Computed values

SiGe₄C (P3m1), pressurized to 1.5 GPa / PET-OMat-S (machine-learned potential) (remark: without LO-TO splitting) / highest optical phonon frequency at Γ 618 1/cm
B₇NP₆ (I4̄m2) / PET-OMAD-S (machine-learned potential) (remark: without LO-TO splitting) / highest optical phonon frequency at Γ 867 1/cm
BaNb2O6 (C2/m), -2.4% uniaxial strain along [001] / hybrid DFT (HSE06) / computed E_g^dir 5.145 eV / energy difference ΔE with respect to the unstrained lattice 3.797 meV/atom / uniaxial stress (+ tensile, − compressive) -3.345 GPa; vs expt.: unstrained BaNb2O6 (C2221): band gap 3.84 eV (powder, diffuse reflectance)
germylrubidium (R3m) / PET-OMAD-S (machine-learned potential) / formation enthalpy -0.14 eV/atom
CuHg₂GaTe₃S (Cm) / PET-OMAD-S+D3(BJ) (machine-learned potential) / cell volume per atom 27.0 Å³ per atom
chalcopyrite-type CuPN₂, -2.4% (110) biaxial strain, out-of-plane dimension fixed / CAM-B3LYP / computed E_g^dir 6.907 eV
Rb₃BAs₂ (C2/c), pressurized to 4.5 GPa / PBEsol0 / computed band gap 2.99 eV
D022 VNi₃, biaxially strained by +0.75% in the (001) plane / TM / cell volume per atom 10.9 Å³ per atom; vs expt.: unstrained VNi3 (I4/mmm): volume 11.31 Å³/atom (diffraction)
SrCuH4 (I4/mcm) / DFT (PBEsol) (remark: without LO-TO splitting) / highest optical phonon frequency at Γ 1581 1/cm
Pb₆S₅Te (C2/m) / rev-vdW-DF2 / Θ_D (elastic) 208.3 K
ordered Mg₀.₅Zn₀.₅Y₂O₄ (F4̄3m) / DFT (PBEsol) / bulk modulus B 126 GPa
BaSrMgMoO6 (F-43m) / DFT (PBEsol) (remark: without LO-TO splitting) / highest optical phonon frequency at Γ 803 1/cm
ScInGa2N4 (I-4) / optB88-vdW / formation enthalpy -0.77 eV/atom
RaPbSO₆ (P312) / HISS+SOC / computed E_g^dir 4.049 eV
Mg4RhNi (I422) / DFT (r2SCAN) / cell volume per atom 17.6 Å³ per atom
intermetallic Ti₂AgPdGa₂ (P6̄m2) / PET-OMAD-S (machine-learned potential) / formation enthalpy -0.45 eV/atom
intermetallic Ni₂Ag₃ (R3̄m) / DFT (PBEsol) (remark: without LO-TO splitting) / highest optical phonon frequency at Γ 242 1/cm
Mg3PtPd2 (P4/mmm) / DFT-LDA (remark: doubtful) / mean density of states in a window of roughly ±0.2 eV centred on E_F 0.231 states/eV per atom
SrZn2O3 (Cmmm) / HSE12s / computed E_g^dir 2.933 eV
intermetallic CoNi₅ (P4/mmm), +0.8% [110] uniaxial strain / MACE-MPA-0 (machine-learned potential) / wavenumber of the lowest-lying optical phonon at the Brillouin zone centre (negative if imaginary) 109.6 1/cm
NiCuGaAl (F-43m) / GAM / wavenumber of the lowest-lying optical phonon at the Brillouin zone centre (negative if imaginary) 164.6 1/cm
YAgOTe (R-3m) / DFT (r2SCAN) (remark: without LO-TO splitting) / highest optical phonon frequency at Γ 496 1/cm
BaCa2LaCu (P4/mmm) / r2SCAN+rVV10 / formation enthalpy 0.05 eV/atom
intermetallic Ti₂RhPtAl₂ (P6̄m2) / hybrid DFT (HSE06) / formation enthalpy -0.97 eV/atom
MoS2 (R-3m), on the lattice of HfS2 / rVV10 (remark: doubtful) / mean density of states in a window of roughly ±0.2 eV centred on E_F 0.956 states/eV per atom / largest atomic spin magnetic moment 1.603 Bohr magnetons
lanthanum ruthenium phosphide LaRuP (P6₃/mmc) / hybrid DFT (HSE06) / computed band gap 0.00 eV
akimotoite (MgSiO3) (R-3), +0.75% uniaxial strain along [1-100] / DFT (PBEsol) / static k value 9.8; vs expt.: unstrained MgSiO3 (enstatite, Pbca): static permittivity 8.23
magnesium beryllium lead arsenide MgBePb₂As₄ (I4̄) / PET-OMAD-S (machine-learned potential) / wavenumber of the lowest-lying optical phonon at the Brillouin zone centre (negative if imaginary) 45.90 1/cm
intermetallic IrGa₂ (Fm3̄m) / DFT (PBEsol) / cell volume per atom 16.8 Å³ per atom; vs expt.: IrGa2 (Cmcm): volume 15.32 Å³/atom (diffraction)
ordered Mg₀.₅Hg₀.₅S (P4̄m2) / GW (G0W0@PBE) / computed E_g^dir 2.036 eV
ordered YAgTe₀.₅Se₁.₅ (Cm) / DFT (PBEsol) / bulk modulus B 55 GPa
Ti₃Ge₅As (C2) / DFT (PBEsol) / Θ_D (elastic) 502.0 K